HSEsol predicts that Hf2Sb (001) (I4/mmm) (4.7 Å slab) has a DOS within ~0.2 eV of E_F of 0.796 states/eV per atom. DFT (r2SCAN) predicts that GaAuMg2Se4 (100) (I-42m) (14.8 Å slab) has an ionization potential of 6.23 eV. hybrid DFT (HSE06) predicts that RhCs2F4Cl2 (100) (I4/mmm) (13.8 Å slab) has a CBM depth below vacuum of 5.50 eV. DD-RSH-CAM gives a neutral Se vacancy defect in CdMg3Se4 (P-43m) (32-atom host supercell) a computed largest eigenvalue gap in the neighborhood of the Fermi level of 3.267 eV and a computed HOMO-LUMO gap of 3.267 eV. EAM (force field) predicts that Cu2AgCo (11-20) (R3m) (5.2 Å slab) has a surface energy γ of 1.48 J/m2. Measurements on UB2 (P6/mmm) find a band gap of 0 eV (a metal, no gap). r2SCAN+D4+SOC predicts that UB2 (P6/mmm) has a computed energy gap of 0.00 eV. PBEsol+DMFT predicts that InMnCsCl6 (11-20) (P312) (9.8 Å slab) has a computed energy gap of 3.50 eV. DFT (r2SCAN) gives Cu3AlTe4 (I-42m) an a-axis lattice constant of 5.909 Å and a c-axis lattice parameter of 11.99 Å. DFT (r2SCAN) gives Ba6ScAl3O12 (Amm2) an electron band mass of 0.91 m0. DFT (r2SCAN) gives NbSi4C5 (R3m) an a-axis lattice constant of 3.125 Å and a c-axis lattice parameter of 39.43 Å. DFT-PBEsol predicts that a neutral Si vacancy in NpSi2 (C2/c) (24-atom cell, Si-rich) has a formation energy of 1.05 eV. sX-LDA gives BiCaO2Cl (110) (P2_1/m) (10.2 Å slab) a computed energy gap of 3.93 eV.